Simulation summary

Na2AgPtO4 [P2/m] by HSE06 => computed smallest direct band-gap energy E_g,dir 1.86 eV, computed electronic band gap E_g with SOC included 1.70 eV
rhombohedral CuPO3 [R-3] by HSE06 => computed smallest direct band-gap energy E_g,dir 3.74 eV, computed electronic band gap E_g with SOC included 3.58 eV
trigonal TlYVCl6 [P-31c] by HSE06 => computed smallest direct band-gap energy E_g,dir 4.01 eV, computed electronic band gap E_g with SOC included 3.74 eV
rhombohedral RbSeF6 [R-3m] by HSE06 => computed smallest direct band-gap energy E_g,dir 1.75 eV
GaI [I4/mmm] by r2SCAN+rVV10 => computed smallest direct band-gap energy E_g,dir 1.72 eV, computed electronic band gap E_g with SOC included 1.03 eV
rhombohedral SrFe3(CO3)4 [R3] by r2SCAN+U => computed smallest direct band-gap energy E_g,dir 3.17 eV
K2CrCl3F [Immm] by r2SCAN+U => computed smallest direct band-gap energy E_g,dir 1.66 eV
zinc-blende GaSb [F-43m] by HSE06 => computed smallest direct band-gap energy E_g,dir 0.87 eV, computed electronic band gap E_g with SOC included 0.63 eV, computed lowest direct bandgap including spin-orbit interaction 0.63 eV [experimental value: band gap = 0.72 eV (cubic, 300 K), band gap = 0.81 eV (zincblende, 4 K)]
rhombohedral RbBe2(BO3)F2 [R-3c] by HSE06 => computed smallest direct band-gap energy E_g,dir 7.93 eV, computed electronic band gap E_g with SOC included 7.93 eV [experimental value: RbBe2(BO3)F2 (R32): optical gap = 7.75 eV (UV absorption edge), optical gap = 8.18 eV (UV absorption edge)]
triclinic CsTiPS5 [P-1] by HSE06 => computed smallest direct band-gap energy E_g,dir 2.26 eV, computed electronic band gap E_g with SOC included 2.11 eV
triclinic Na3LiWO5 [P-1] by HSE06 => computed smallest direct band-gap energy E_g,dir 5.05 eV, computed electronic band gap E_g with SOC included 4.97 eV, computed lowest direct bandgap including spin-orbit interaction 4.97 eV
trigonal Rb3U2NpO9 [P-3m1] by HSE06 => computed smallest direct band-gap energy E_g,dir 3.12 eV
cubic Co2GeO4 [Fd-3m] by HSE06 => computed smallest direct band-gap energy E_g,dir 3.30 eV [experimental value: optical gap = 3.16 eV (at an unstated temperature, by diffuse reflectance spectroscopy)]
NaLiCuF4 [Imma] by HSE06 => computed smallest direct band-gap energy E_g,dir 4.18 eV
C16H16N2O5S [P21] by HSE06 => computed smallest direct band-gap energy E_g,dir 4.25 eV, computed electronic band gap E_g with SOC included 3.95 eV
rhombohedral LaCrF6 [R-3m] by HSE06 => computed smallest direct band-gap energy E_g,dir 5.89 eV